First-principles data

TlMo2F7 (Fm-3m) (transition: Néel) was studied in r2SCAN+U fit to orders, where its paramagnetic Curie temperature θp by total-energy mapping of magnetic orders equals -347 K, its magnon bandwidth from energy mapping equals 59 meV and its magnon speed from a fit to the energies of magnetic configurations equals 21.0 km/s.

Within DFT (PBE), CoAl2CrO6 (#8) is found to have a density ρ of 4.36 g/cm^3, an energy relative to competing phases of 80 meV per atom and a cohesive energy of 5.64 eV atom⁻¹.

ZrCuAl (Imma) was studied in r2SCAN meta-GGA, where its maximum local magnetic moment equals 0.60 μB, its saturation magnetic polarisation Js equals 0.25 T, its magnitude of the spin polarisation P at the Fermi energy equals 3 % and its energy by which FM order is favored over the best competing order equals 28 meV per magnetic atom.

KLi2NbO4 (#40) was studied in PBEsol, at 300 K with vibrations, where its vibrationally corrected PBEsol equilibrium volume at 300 K equals 14.43 Å^3/atom.

Ca2NpSnN (#123) was studied in r2SCAN meta-GGA, where its volume equals 23.3 Å^3/atom.

Within DFT (PBE), half-Heusler SmPtSb is found to have a volume of 25.1 Å^3/atom.

BaBe2GaP3 (#131) was studied in r2SCAN meta-GGA, where its ΔHf equals -0.67 eV atom⁻¹.

Rb3SiF7 (P4/mbm) was studied in PBE0, where its volume equals 17.1 Å^3/atom. Measurements on it find a volume of 16.77 Å³/atom (diffraction).

Within r2SCAN+U+rVV10, MgMnCl4 (#13) is found to have a net magnetic moment μ of 0.00 Bohr magnetons per atom.

Within r2SCAN+rVV10, Ra2SeBr2 (#164) is found to have a density ρ of 5.80 g/cm^3, an energy relative to competing phases of 65 meV per atom and a cohesive energy of 4.14 eV atom⁻¹.

kesterite Cu2ZnSiTe4 was studied in r2SCAN+rVV10, where its density ρ equals 5.80 g/cm^3, its energy relative to competing phases equals 6 meV per atom and its cohesive energy equals 3.31 eV atom⁻¹. When Cu2ZnSiTe4 (stannite, I-42m) is measured, the density is 5.77 g/cm³ (300 K, X-ray).

Mn2NF (#122) was studied in r2SCAN+U, where its net magnetic moment μ equals 0.00 Bohr magnetons per atom.

GdWC2 (Pnma) was studied in r2SCAN meta-GGA, where its net magnetic moment μ equals 0.00 Bohr magnetons per atom.

Within r2SCAN+rVV10, NaInSe2 (#166) is found to have an energy to release solid Se of 1.29 eV per Se atom and a weight loss as selenium in the first decomposition step of 13.4 %.

Na3VOS3 (#36) was studied in r2SCAN meta-GGA, where its calculated Eg equals 2.18 eV.

LiH2PO4 (#43) was studied in HSE06 hybrid DFT, where its calculated Eg equals 7.66 eV.